Calculated properties

With r²SCAN, we obtain for CoGe2LaSi in I4mm, #107 a density ρ of 6.86 g/cm³, an energy relative to competing phases of 78 meV atom⁻¹, a cohesion energy of 4.79 eV/atom and a density of states at the Fermi level of 0.36 per eV per atom.

With r²SCAN, we obtain for Cl3NbO in P-421m, #113 a mean atomic volume of 24.7 A^3/atom. In the lab, Cl3NbO (P-421m) shows a volume of 23.43 Å³/atom (diffraction).

With r2SCAN+rVV10, we obtain for Mg2Zn2Ta2O9 in P-3c1 a density ρ of 7.07 g/cm³, an energy relative to competing phases of 20 meV atom⁻¹ and a cohesion energy of 6.03 eV/atom.

Calculations on As3Be4K in P4/mmm, #123 with HSE06 with spin-orbit coupling yield an offset of the lowest direct bandgap above the fundamental bandgap (HSE06 hybrid functional with spin–orbit interaction) of 0.51 eV and an E_g(HSE06) − E_g(HSE06+SOC) of 0.12 eV.

With r2SCAN+rVV10, we obtain for Y2Ni2I in P63/mmc (remark: the magnetic order is undecided) a maximum local magnetic moment of 0.11 μB, a μ_0M of 0.02 T, an absolute DOS spin polarization at E_F of 28 % and an energy of the lowest non-ferromagnetic order relative to the ferromagnetic state of 0.0 meV per magnetic atom.

With r2SCAN+rVV10, we obtain for Mo3Si3Ti2 in Cmcm, #63 a formation energy per atom of -0.57 eV/atom.

With r²SCAN, we obtain for Pb2Sb2O7 in Ima2 a mean atomic volume of 14.1 A^3/atom. Experiment gives Pb2Sb2O7 (Ima2) a volume of 13.93 Å³/atom (diffraction).

Calculations on CrNi2O6Sb in R3, #146 with r2SCAN+U yield a maximum local magnetic moment of 2.39 μB, a μ_0M of 0.11 T and an energy of the lowest non-ferromagnetic order relative to the ferromagnetic state of -42 meV per magnetic atom.

With r²SCAN, we obtain for SrCa3Pt in Pm-3m a mean atomic volume of 37.4 A^3/atom.

With HSE06, we obtain for Ag3CsNa2Sb2 in R-3m, #166 a calculated minimum vertical gap between the valence and conduction bands of 0.96 eV.

Calculations on GeInLaO in P4/nmm, #129 with r²SCAN yield a mean atomic volume of 21.4 A^3/atom.

With r2SCAN+rVV10, from the Fermi surface, we obtain for HfTa2Te2 in I4mm, #107 a mean plasma energy ħω_p of 2.72 eV.

Calculations on CuKS3Zr in Cmcm, #63 with HSE06 yield a calculated minimum vertical gap between the valence and conduction bands of 1.51 eV. In the lab, it shows an optical gap of 1.4 eV (at an unstated temperature, by diffuse reflectance, on a powder).

With r2SCAN, from the Fermi surface, we obtain for Zr2SnC MAX phase in P63/mmc a mean plasma energy ħω_p of 4.81 eV.

With r2SCAN, from the optical spectrum, we obtain for HgInMg in I4mm, #107 a free-carrier plasma energy of 7.50 eV.

Calculations on Hg3Li in P63/mmc, #194 with r²SCAN yield a ΔR between polarizations at 555 nm of 3 points and an ω_p,mid/ω_p,max (principal values) of 0.81.

With r²SCAN, we obtain for Ba2La2Sb3 in I213, #199 a density ρ of 5.95 g/cm³, an energy relative to competing phases of 55 meV atom⁻¹, a cohesion energy of 4.12 eV/atom and a density of states at the Fermi level of 0.51 per eV per atom.

With vdW-DF3-opt2, we obtain for LaO in P4/nmm a calculated bandgap energy of 0.00 eV. Measurements on LaO (NaCl type, Fm-3m) find a band gap of 0 eV (metallic, no gap).

Calculations on Ca2O5W in P21/c, #14 with r²SCAN yield a total magnetic moment per atom of 0.00 μB/atom.

Calculations on Ba3Ge3Sr2 in Fmm2, #42 with r²SCAN yield a formation energy per atom of -0.65 eV/atom.

With r²SCAN, we obtain for KRhAs in P4/nmm a phonon-limited resistivity at 300 K along the most conductive direction (r2SCAN) of 27.72 μΩ-cm.

With GGA-PBEsol, we obtain for BaIn3Sn in I4mm, #107 a mean atomic volume of 30.2 A^3/atom.

With r²SCAN, we obtain for Ca2F6Mg in P312, #149 an optical permittivity ε_opt of 2.02, a lowest optical phonon frequency of 56 1/cm, a highest optical phonon frequency for q → 0 including the nonanalytic term of 547 1/cm and a dielectric factor 1/ε∞ − 1/ε0 in the Fröhlich coupling of 0.376.

Calculations on CuPtY2 in Fm-3m, #225 with r²SCAN yield a density ρ of 8.66 g/cm³, an energy relative to competing phases of 58 meV atom⁻¹, a cohesion energy of 5.23 eV/atom and a density of states at the Fermi level of 0.60 per eV per atom.